K5Mo4O14F (C2/c): calculated and measured properties

Volume
- calculated, r2SCAN meta-GGA: 16.6 Å³/atom
- experiment: 16.63 Å³/atom (293 K, diffraction)